DFT results

1. Cu$_{2}$O$_{2}$Pb in C2/c: DFT-PBE average electron effective mass 0.43 m_e
2. Zr4Ge3Sn in P3m1: DFT-PBEsol ΔE$_{f}$ -0.1 eV per atom
3. hcp elemental silver in P6$_{3}$/mmc, -0.75% biaxial strain in the (11-20) plane: DFT (r2SCAN) atomic volume 17 Å^3/atom [experiment: unstrained Ag (P63/mmc): volume 17.81 Å³/atom (diffraction)]
4. w-indium(III) nitride: SevenNet-l3i5 (machine-learned potential) atomic volume 16 Å^3/atom [experiment: volume 15.39 Å³/atom (diffraction)]
5. In$_{8}$SSe$_{6}$W in P3m1: r²SCAN+rVV10 density 5.968 g/cc, average distance from each atom to its closest neighbor 2.622 Å, a-axis lattice constant 3.969 Å, c-axis length 32.80 Å, average W-site bond length (3 nearest neighbors) 2.464 Å
6. mixed-valence perovskite AuCl$_{3}$Cs, +2.4% uniaxial strain along [001]: DFT-PBEsol (remark: doubtful) mean clamped-ion dielectric constant 11.94, orientationally averaged refractive index in the long-wavelength limit 3.455
7. Cr3Fe3Ir2 in P-6m2: SevenNet-l3i5 (machine-learned potential) bulk modulus B$_{0}$ 171 GPa
8. niobium digermanide in I4/mmm: MS2 DOS within ~0.2 eV of E$_{F}$ 0.297 states/eV per atom, Fermi-surface average of v$_{F}$ 7.117 10⁵ m/s
9. AsGaInSb in R3m, at 1 GPa: PET-OMat-S (machine-learned potential) atomic volume 29 Å^3/atom
10. Ga5AlPAs5 in P3m1, +1% uniaxial strain along [1-100]: SevenNet-0 (machine-learned potential) atomic volume 23 Å^3/atom
11. ordered AlSb$_{0.25}$As$_{0.75}$ in P$\bar{4}$3m: rSCAN directionally averaged hole effective mass (harmonic mean) 0.232 m_e, Voigt–Reuss–Hill shear modulus 41.32 GPa, polycrystalline Young's modulus (Hill) 103.5 GPa, elastic constant C$_{11}$ 107.7 GPa, elastic constant C$_{12}$ 50.50 GPa
12. AlEu$_{2}$Hg in Fm$\bar{3}$m: PET-OMat-S (machine-learned potential) atomic volume 29 Å^3/atom